NiCoSi (space group No. 62) | PBE (remark: doubtful: it includes the strain energy of another functional's geometry) | formation energy: -0.46 eV per atom
SnSe2, sheet | r2SCAN+D3(BJ) | ionization energy: 6.33 eV
ordered Zr0.5Ti0.5 (space group No. 187), 1/1 superlattice | PBE | density of states within about 0.4 eV of the Fermi level: 1.276 states/eV per atom
InS, 2D slab | LDA | calculated band gap: 1.69 eV
Li2NaSi (space group No. 139) | r2SCAN | density of states within about 0.4 eV of the Fermi level: 0.441 states/eV per atom
Mg3S2Se (space group No. 146) | PBEsol | hole mass (harmonic mean over directions): 0.678 m_e
ordered Pt3Sb0.5As0.5 (space group No. 129), 2/2 superlattice | rSCAN | density of states within about 0.4 eV of the Fermi level: 0.406 states/eV per atom
SrTiO3 (space group No. 99) | PBE | volume: 12.3 Å³ per atom; vs expt.: SrTiO3 (Pm-3m): volume = 11.85 Å³/atom (diffraction)
ZrN (space group No. 194) | PBE | lattice constant a: 3.194 Å | lattice constant c: 5.495 Å | density: 7.199 g/cm³ | mean distance to the nearest neighbour: 2.299 Å | mean distance from Zr to its 6 nearest neighbours: 2.299 Å; vs expt.: ZrN (cubic, Fm-3m): density = 7.09 g/cm³ (298 K)
Nb2CN (space group No. 187), 3/3 superlattice | r2SCAN | calculated band gap: 0.00 eV
Cu2PdSn (space group No. 31) | LDA | density of states within about 0.4 eV of the Fermi level: 0.346 states/eV per atom
InGaSTe, sheet, two layers, turned 180°, S over a hollow | HSE06 | calculated band gap: 1.68 eV
zinc-blende GaP | LAK | volume: 21.0 Å³ per atom; vs expt.: volume = 20.24 Å³/atom (diffraction)
Ca4AsPO (space group No. 107), 3/3 superlattice | PW91 (remark: doubtful: it includes the strain energy of another functional's geometry) | formation energy: -1.83 eV per atom
SbGaSe2Te, 2D slab | PBEsol+D3 (remark: doubtful) | electron affinity: 4.19 eV
PbHgTe2, sheet, two layers, parallel, Te over Hg | HSE06 (remark: doubtful: the k-mesh, or the interpolation on it, may be too coarse) | calculated smallest direct gap: 0.873 eV
PbBr2, 2D slab, two monolayers stacked with a 180° twist, bromine above deeper-lying bromine | HSE06@PBE | calculated smallest direct gap: 3.605 eV
SnS2, 2D slab | PBE+D3(BJ) | formation energy: -0.48 eV per atom
BiInSeTe2, 2D slab | PET-OMAD-S+D3(BJ) (machine-learned potential) | formation energy: -0.16 eV per atom
AlAg (space group No. 123), 1/1 superlattice | r2SCAN+rVV10 | density of states within about 0.4 eV of the Fermi level: 0.336 states/eV per atom | Drude plasma energy (mean over directions): 8.161 eV | Drude plasma energy (in the basal plane): 8.142 eV | Drude plasma energy (along c): 8.200 eV | resistivity times mean free path, ρλ (mean over directions): 8.710 10⁻¹⁶ Ω m² | resistivity times mean free path, ρλ (in the basal plane): 8.631 10⁻¹⁶ Ω m²
WSTe, 2D slab, bilayer, parallel stacking, S over Te | HSE06 (remark: doubtful) | ionization energy: 3.38 eV
YTaSiGe (space group No. 26), 1/1 superlattice | PBE | volume: 18.5 Å³ per atom
CaC2-type BaO2 | r2SCAN | volume: 16.6 Å³ per atom; vs expt.: volume = 16.33 Å³/atom (diffraction)
BaAl2Ga2 (space group No. 69), 3/3 superlattice | PBEsol | mean distance from Ga to its 4 nearest neighbours: 2.658 Å